DFT results

Mn3Ge (P63/mmc), at 12 GPa
functional: r2SCAN
net magnetization: 1.32 μB/atom
experiment: Mn3Ge (D0_22, I4/mmm) at ambient pressure: saturation moment per atom = 0.23 μB (298 K, composition Mn3.4Ge)

HfNbTaTiC4 (P-1), -2.4% biaxial strain in the (100) plane
functional: r2SCAN
density of electronic states g(E) within roughly 0.4 eV on either side of the Fermi level: 0.268 states/eV per atom
strain energy Es: 26.29 meV/atom
half-trace of the in-plane stress tensor (compression negative): -16.22 GPa

Hf3TiRh4Si4 (Cm)
functional: PBEsol
E_f: -1.09 eV/atom

KCd2Zn2As3 (R-3m)
functional: MACE-MPA-0 (machine-learned potential)
G_VRH: 15.77 GPa
isotropic Young's modulus in the Voigt–Reuss–Hill (VRH) scheme: 41.20 GPa
elastic stiffness coefficient c11: 80.84 GPa
elastic stiffness coefficient c12: 30.62 GPa
elastic stiffness coefficient c13: 17.97 GPa
elastic stiffness coefficient c33: 43.88 GPa

NbMo8 (I4/mmm)
functional: HSEsol
density of electronic states g(E) within roughly 0.2 eV on either side of the Fermi level: 0.398 states/eV per atom

TiMo5Al2 (P-4m2)
functional: HSE06
density of electronic states g(E) within roughly 0.2 eV on either side of the Fermi level: 0.389 states/eV per atom
G_VRH: 118.1 GPa
isotropic Young's modulus in the Voigt–Reuss–Hill (VRH) scheme: 301.6 GPa
elastic stiffness coefficient c11: 441.1 GPa
elastic stiffness coefficient c12: 115.2 GPa
elastic stiffness coefficient c13: 123.4 GPa

Be8HfZr3 (Fmmm)
functional: PBEsol
atomic volume: 13.2 Å³ per atom

Hf2TiW3C2 (P3m1), +0.75% biaxial strain in the (0001) plane
functional: r2SCAN
density of electronic states g(E) within roughly 0.2 eV on either side of the Fermi level: 0.862 states/eV per atom
strain energy Es: 1.824 meV/atom
half-trace of the in-plane stress tensor (compression negative): 2.779 GPa

HfZrGa2 (C2), -1.5% biaxial strain in the (100) plane
functional: r2SCAN
calculated band gap: 0.00 eV

Ti5Ru3 (P4/mmm)
functional: r2SCAN
density of electronic states g(E) within roughly 0.2 eV on either side of the Fermi level: 0.678 states/eV per atom
G_VRH: 97.48 GPa
isotropic Young's modulus in the Voigt–Reuss–Hill (VRH) scheme: 249.3 GPa
elastic stiffness coefficient c11: 379.4 GPa
elastic stiffness coefficient c12: 95.19 GPa
elastic stiffness coefficient c13: 108.2 GPa

Ga4As3Bi (Amm2), Pm order
functional: SevenNet-0 (machine-learned potential)
atomic volume: 25.8 Å³ per atom

Na2YSbTe4 (P2/m)
functional: r2SCAN
G_VRH: 19.64 GPa
isotropic Young's modulus in the Voigt–Reuss–Hill (VRH) scheme: 48.87 GPa
ν (Hill average): 0.244
vL (polycrystal): 3.403 km/s
aggregate shear-wave velocity VS: 1.980 km/s

Ge2Ga2Te5 (P-3m1)
functional: LDA
E_f: -0.15 eV/atom

SrLa2SnO6 (R-3)
functional: SG4
bulk modulus B0: 93 GPa

BaLaKS3 (Cmcm), on the lattice of BaLaAgS3
functional: r2SCAN
mean nearest-neighbour (NN) spacing: 2.825 Å
mean distance d_avg of the 4 nearest atoms from the K site: 2.763 Å

KIrS2 (P-3m1)
functional: HSE06
E_f: -0.88 eV/atom

C4H12F4O2Te2Pb2 (P-1), at 4.5 GPa
functional: r2SCAN+rVV10+SOC
atomic volume: 10.1 Å³ per atom

MoW2Se3Te3 (P3m1)
functional: r2SCAN+rVV10
density of electronic states g(E) within roughly 0.2 eV on either side of the Fermi level: 0.337 states/eV per atom

Ca4H6BrCl (C2/m)
functional: HSE06
calculated minimum direct band gap: 2.800 eV

ZrFe2Sn (Fm-3m)
functional: PBEsol
theoretical density: 9.136 g/cm3
mean nearest-neighbour (NN) spacing: 2.668 Å
lattice parameter a: 6.161 Å
mean distance d_avg of the 8 nearest atoms from the Fe site: 2.668 Å

Pb3In2O5Se (P4/mmm), on the lattice of Ba3In2O5Se
functional: EV93
conduction-band effective mass: 0.22 m_e

Ag3AsO3 (R3c)
functional: rSCAN
calculated band gap: 2.09 eV

Cr3Co (Pm-3n), +1.6% uniaxial strain along [001]
functional: PBEsol
theoretical density: 8.127 g/cm3
mean nearest-neighbour (NN) spacing: 2.280 Å
shortest bond length from Co to its first coordination sphere: 2.471 Å
distance from cobalt to the furthest atom in its first coordination sphere: 2.506 Å
average strain perpendicular to the loading direction: -0.369 %

GdTiO3 (P63/mmc)
functional: PBEsol
net magnetization: 1.36 μB/atom
experiment: GdTiO3 (Pnma): saturation moment per atom = 1.216 μB (single crystal, 5 K, vibrating-sample magnetometry at 9 T)